DFT results

Calculations on NaCuS (P213) with PBEsol yield a K0 of 48 GPa.
With r²SCAN+rVV10, we obtain for Ge7Si (P-43m) a density of 5.01 g/cm³ and an atomisation energy per atom of 4.15 eV atom⁻¹.
With HSE06, we obtain for CuHg2Cd8MoTe8Se4 (Cm) a calculated minimum direct band gap of 0.85 eV.
With r²SCAN+rVV10, we obtain for InS (Cm) an atomic volume of 26.2 Å³/atom. Experiment gives InS (Pnnm) a volume of 23.29 Å³/atom (diffraction).
Calculations on the (0001) surface of Mg4Hf2C (P-3m1) (slab: large) with the study of adsorption in BEEF-vdW (on RPBE's structures) yield a σ_BEEF-vdW(ΔE_ads(H)) of 0.16 eV, a σ_BEEF-vdW(ΔE_ads(N)) of 0.70 eV and a BEEF-vdW ensemble standard deviation of E_ads(H) − E_ads(N) of 0.54 eV.
With r²SCAN+rVV10, we obtain for tetragonal Mo2OsAs7 (No. 139) a K0 of 165 GPa.
With r2SCAN, we obtain for hexagonal scandium monoarsenide (No. 194) a K0 of 92 GPa.
Calculations on the (100) surface of CeSiO4 (I41/amd) (on: anion) with r2SCAN yield an anion-site hydrogen adsorption energy ΔE_ads of -1.29 eV.
Calculations on orthorhombic HfTiBC (No. 63) with r2SCAN yield an E_f of -0.98 eV atom⁻¹.
Calculations on tetragonal ordered Co3Ge0.4Si0.6 (No. 139) with r2SCAN yield a density of 8.48 g/cm³, a decomposition energy ΔEd (compound minus competing phases) of 14 meV atom⁻¹, an atomisation energy per atom of 4.78 eV atom⁻¹ and a DOS at EF of 0.61 per eV per atom.
Calculations on Cs4NaSnWO3F9 (R3m) with r2SCAN yield a shear modulus G of 13 GPa and a tensile modulus of 34 GPa.
Calculations on orthorhombic Ba6Mg19Al4 (No. 71) with r2SCAN (remark: the magnetic order is undecided) yield a net spin moment of 0.03 Bohr magnetons per atom.
Calculations on rhombohedral SrZn6Pd7F42 (No. 148) with r²SCAN0 yield an E_f of -2.04 eV atom⁻¹.
With r²SCAN+rVV10, we obtain for orthorhombic Rb2Ga7Te (No. 64) an atomic volume of 28.0 Å³/atom.
With r²SCAN+rVV10, we obtain for rhombohedral Li5Ni8Cu3Bi8 (No. 166) an E_f of -0.07 eV atom⁻¹.
With derived from a search for surface states (r²SCAN), we obtain for orthorhombic BeGa4P4Se (No. 31) a surface band gap as a percentage of the bulk gap at the semi-local level of 98 %.